Simulation summary

hexagonal Nb3VSe6 [P6322]
functional: r2SCAN meta-GGA
mass density: 6.56 g cm⁻³
energy above the convex hull of competing phases: -24 meV atom⁻¹
cohesive energy (E_coh): 5.02 eV atom⁻¹
electronic DOS g(EF): 0.07 per eV per atom

ZnIn2GeO6 [R3]
functional: an optimally tuned hybrid (PBE-based, with a spin-orbit correction)
calculated Eg^dir − Eg (optimally tuned hybrid): 0.12 eV

monoclinic Ge4SiSe6 [Cc]
functional: HSE06 with spin-orbit coupling
HSE06+SOC band gap: 1.59 eV
spin splitting at the top of the valence band with the HSE06 hybrid functional: 70 meV
HSE06 spin-splitting energy ΔE at the CBM: 73 meV
valley splitting Δv of the valence band edge at the HSE06 level: 0.000 meV
difference between the minimum direct gap and the fundamental gap (HSE06+SOC): 0.16 eV

cubic niobium subcarbide(311) slab [Fd-3m]
functional: r2SCAN meta-GGA
specific surface energy: 2.6 J m⁻²

cubic Co2MnAl [Fm-3m]
functional: r2SCAN meta-GGA
mass density: 7.31 g cm⁻³
energy above the convex hull of competing phases: 8 meV atom⁻¹
cohesive energy (E_coh): 4.42 eV atom⁻¹
electronic DOS g(EF): 0.41 per eV per atom

tetragonal Ba3Y2O6 [I4/mmm]
functional: derived from HSE06, and from the study of self-trapping (r2SCAN, with the carrier's self-interaction removed)
calculated band-gap energy reduced by the depth of the small hole polaron level: 2.59 eV

Th2S3-type titanium sesquioxide
functional: HSEsol
calculated Eg (direct): 0.96 eV
mass density: 5.50 g cm⁻³
energy above the convex hull of competing phases: 8 meV atom⁻¹
experimental value: Ti2O3 (corundum, R-3c): density = 4.574 g/cm³ (298 K, X-ray diffraction)

NdZnAsO [R-3m]
functional: HSE06 hybrid DFT
remark: 4f levels left out
calculated Eg (direct): 1.76 eV
calculated band gap with SOC: 1.50 eV
experimental value: NdZnAsO (P4/nmm): band gap = 1.9 eV (optical)

alpha-Sr2VO4 [I4/mmm], (001) surface
functional: r2SCAN+U
energy of adsorption Ead of H bound to an anion: -0.10 eV

trigonal Na6LiBa2(0001) slab [P-3m1]
functional: r2SCAN+rVV10
specific surface energy: 0.2 J m⁻²

tetragonal Ca2CoOsSi2 [P-4m2]
functional: r2SCAN meta-GGA
E_f: -0.5 eV atom⁻¹

rhombohedral Bi10Se3 [R-3m]
functional: r2SCAN+rVV10
shear modulus: 19 GPa
modulus of elasticity in tension: 50 GPa

cubic Y4GaSe3(100) slab [Pm-3m]
functional: r2SCAN meta-GGA
remark: on the Y2GaSe side of (100), next to Ga and Y
r2SCAN E_act for N2_ads dissociation: 0.35 eV
dissociative chemisorption energy of N2 with fragments on neighbouring sites at the r²SCAN level: -2.15 eV

orthorhombic bismuth trisulfide [Pnma], Ag_{i} defect
functional: the study of a defect (r2SCAN+rVV10, against HSE06's band edges)
energy of formation of the defect with the Fermi energy at the gap centre, in the growth limit that favours it: 0.31 eV
midgap interstitial formation energy E_form relative to the elemental phase: 0.31 eV

CuMg2GaSe4 [I-4]
functional: HSE06 hybrid DFT
calculated Eg (direct): 2.21 eV
calculated band gap with SOC: 2.13 eV

LaMg6Sn2 [P4/mmm], (112) surface
functional: r2SCAN meta-GGA
remark: on (112), next to La, Mg and Sn
r2SCAN E_act for H2_ads dissociation: 0.52 eV
activation barrier Ea for dissociative adsorption of H2(g) calculated with the r2SCAN functional: 0.345 eV
dissociative chemisorption energy of H2 with fragments on neighbouring sites at the r²SCAN level: -0.16 eV
ETS for H2 dissociation in r2SCAN: 0.35 eV